{"compound": "ScIrCoAl", "space_group": "F-43m", "method": "PET-OMat-S (machine-learned potential)", "volume [Å³ per atom]": 14}
{"compound": "Rb3KI4", "space_group": "Cmmm", "system": "(001)-plane biaxial strain: -3%", "method": "WC", "volume [Å³ per atom]": 46}
{"compound": "CsNa2Bi", "space_group": "Pmmn", "system": "at 6 GPa", "method": "PET-OMAD-S (machine-learned potential)", "volume [Å³ per atom]": 27}
{"compound": "BiSbOS2", "space_group": "P4/nmm", "system": "(001)-plane biaxial strain: +3%", "method": "SevenNet-l3i5+D3(BJ) (machine-learned potential)", "volume [Å³ per atom]": 21}
{"compound": "Nb10SnPb", "space_group": "C2/m", "system": "-2.25% uniaxial deformation along [100]", "method": "r²SCAN", "volume [Å³ per atom]": 19}
{"compound": "Ta3NbW2Zn2", "space_group": "I4mm", "method": "PET-OMat-S (machine-learned potential)", "volume [Å³ per atom]": 17}
{"compound": "lead hafnate (PbHfO3)", "space_group": "R3m", "method": "r²SCAN", "volume [Å³ per atom]": 14, "experiment": "PbHfO3 (Pbam): volume = 14.12 Å³/atom (diffraction)"}
{"compound": "C3IN", "space_group": "P21/m", "system": "pressure: 6 GPa", "method": "LDA+SOC", "volume [Å³ per atom]": 15}
{"compound": "HfPtGe2", "space_group": "P4/nmm", "method": "PET-OMat-S (machine-learned potential)", "volume [Å³ per atom]": 17}
{"compound": "Zr4S5Se3", "space_group": "Cm", "method": "r²SCAN+D3(BJ)", "volume [Å³ per atom]": 24}
{"compound": "bromine monochloride (BrCl)", "space_group": "Cm", "method": "PET-OMat-S+D3(BJ) (machine-learned potential)", "volume [Å³ per atom]": 32}
{"compound": "Hf6NbCr2In3", "space_group": "Cmmm", "method": "HSEsol", "volume [Å³ per atom]": 19}
{"compound": "L10 PdCu", "method": "PET-OMAD-S (machine-learned potential)", "volume [Å³ per atom]": 13, "experiment": "PdCu (Pm-3m): volume = 13.34 Å³/atom (diffraction)"}
{"compound": "SrCa2Ga4", "space_group": "Immm", "system": "+1.2% biaxial strain in the (001) plane", "method": "r²SCAN+D4", "volume [Å³ per atom]": 26}
{"compound": "RbSrBi", "space_group": "P4/nmm", "method": "r²SCAN", "volume [Å³ per atom]": 48}
{"compound": "Zn5S4Te", "space_group": "I-4m2", "method": "TM", "remark": "doubtful: the cell isn't fully relaxed", "volume [Å³ per atom]": 21}